{"formula": "hafnium silicate", "sg": "Cmmm, no. 65", "xc": "HSE06@PBE", "computed band gap [eV]": 3.8, "experiment": "HfSiO4 (amorphous): band gap 6.0 eV"}
{"formula": "NaCl-type cesium fluoride", "case": "(110) surface, d_slab = 8.5 Å", "xc": "HSE06 hybrid DFT", "computed band gap [eV]": 5.7, "experiment": "bulk CsF (Fm-3m): band gap 9.9 eV"}
{"formula": "Na8Tl2Cl7FBr2", "sg": "Pm, no. 6", "xc": "HSE06@PBE", "computed band gap [eV]": 4.2}
{"formula": "NaLiNb4O10", "sg": "C2/m, no. 12", "xc": "BLYP", "computed band gap [eV]": 0.0}
{"formula": "GeSiCSn", "sg": "R3m, no. 160", "xc": "r2SCAN meta-GGA", "computed band gap [eV]": 0.0}
{"formula": "silicon", "sg": "Ia-3, no. 206", "xc": "HSE03", "computed band gap [eV]": 0.0, "experiment": "band gap 0.03 eV (BC8, direct)"}
{"formula": "cesium graphite", "sg": "P6/mmm, no. 191", "xc": "DFT-LDA", "computed band gap [eV]": 0.0, "experiment": "CsC8 (phase not stated): band gap 0 eV (a metal, no gap)"}
{"formula": "orthorhombic PtSi", "sg": "Pnma", "case": "(001) surface, 9.0 Å film", "xc": "DFT (PBE)", "computed band gap [eV]": 0.0, "experiment": "bulk PtSi (B31, Pnma): band gap 0 eV (a metal, no gap)"}
{"formula": "ε-InSe", "sg": "P-6m2", "xc": "HSE06@PBE", "computed band gap [eV]": 0.9, "experiment": "band gap 1.31 eV (4 K, near-band-edge photoluminescence peak)"}
{"formula": "Na4SiGeS5O", "sg": "Cm, no. 8", "xc": "PBEsol+D3(BJ)", "computed band gap [eV]": 2.1}
{"formula": "CoNiSi4", "sg": "R-3m, no. 166", "xc": "DFT (PBEsol)", "computed band gap [eV]": 0.0}
{"formula": "hexagonal close-packed lead", "case": "(0001) surface, d_slab = 14.6 Å", "xc": "DFT (PBEsol)", "computed band gap [eV]": 0.0, "experiment": "bulk Pb (Fm-3m): band gap 0 eV (a metal, no gap)"}